Computed values

Compound & Space group & Case & Functional & Remark & Result & measured \\
\hline
K2NiF4-type Ca2GeO4 & - & - & DFT-PBE & doubtful: it includes the strain energy of another functional's geometry & energy relative to the P21/c structure 106.8 meV/atom & - \\
orthorhombic HfSiO4 & Cmmm & at the lattice parameters of GeSiO4 & CHGNet 0.3.0 (machine-learned potential) & - & lowest optical phonon at the zone centre (negative if imaginary) -137.7 cm⁻¹ & - \\
hexagonal ordered Ta0.5Nb0.5N & P-6m2 & ε_[1-100] = +3.6%, uniaxial & DFT-PBE & - & mean transverse strain -0.685 % & - \\
orthorhombic Al2Ga3B3N8 & Pmm2 & - & PBE+D3(BJ) & - & volume 12.3 Å³/atom & - \\
Cr3Si-type NiV3 & - & - & DFT-PBE & - & volume 12.7 Å³/atom & - \\
monoclinic ordered SnS0.25Se0.75 & Pm & - & GW (G₀W₀@PBE) & - & calculated band gap 0.86 eV & SnS0.25Se0.75 (alloy, Pnma): band gap = 0.99 eV (77 K) \\
monoclinic HfS3 & P21/m & - & r2SCAN+rVV10 & - & volume 20.3 Å³/atom & - \\
cubic ZrPbO3 & Pm-3m & - & DFT-PBE & - & volume 14.7 Å³/atom & ZrPbO3 (Pbam): volume = 14.25 Å³/atom (300 K, diffraction) \\